First-principles data

mBEEF gives rhombohedral HfSnO₃ (R3m) a calculated E_g (direct) of 3.288 eV.
PBEsol predicts that trigonal Al₂GaN₃ (P3̄m1) (under 2 GPa pressure) has a calculated E_g (direct) of 3.986 eV. In experiments on Al2GaN3 (alloy, P63mc), the band gap is 4.87 eV (film, optical transmittance and reflectance).